Simulation summary

- Ti(CO3)2 (space group P21/c): r2SCAN+rVV10 calculated least direct gap 2.48 eV
- BaFe2O4 (space group P6322): DFT-HSE06 calculated least direct gap 4.83 eV, density 4.55 g/cm³, energy above competing phases 17 meV/atom [experimental value: BaFe2O4 (hexagonal, P63/mmc): density 4.78 g/cm³ (298 K, X-ray)]
- 2H-SnS2 (space group P-3m1): DFT-HSE06 calculated least direct gap 2.74 eV [experimental value: smallest direct gap 2.88 eV (CdI2 type (C6), direct transition, optical absorption)]
- PdFeSbO5 (space group P2/m): r2SCAN+U+rVV10 calculated least direct gap 0.14 eV
- Cu3AsO4 (space group I-42m): DFT-HSE06 calculated least direct gap 0.53 eV
- Ba2Zn3Se5 (space group Cmcm): DFT-r2SCAN calculated least direct gap 1.96 eV
- HfNiY3N5 (space group P-1): DFT-r2SCAN calculated least direct gap 0.57 eV
- InMnYO5 (space group Pbam): r2SCAN+U calculated least direct gap 2.13 eV
- CdCu2SiS4 (space group I-42m): DFT-HSE06 calculated least direct gap 2.36 eV [experimental value: CdCu2SiS4 (Pmn21): optical gap 2.52 eV (at an unstated temperature, by diffuse reflectance spectroscopy)]
- LiO2 (space group Pbca): DFT-HSE06 calculated least direct gap 2.27 eV
- Tl2Sb2SeS3 (space group P-1): DFT-r2SCAN calculated least direct gap 1.45 eV
- GeMoO5 (space group Ima2): DFT-r2SCAN calculated least direct gap 3.00 eV
- Ra2BaIrO6 (space group R-3): DFT-HSE06 calculated least direct gap 2.13 eV
- BeCN2 (space group Cc): DFT-HSE06 calculated least direct gap 3.20 eV
- InSc3N4 (space group P4/nmm): DFT-r2SCAN calculated least direct gap 0.37 eV
- VTa2O7 (space group P21): r2SCAN+U+rVV10 calculated least direct gap 0.96 eV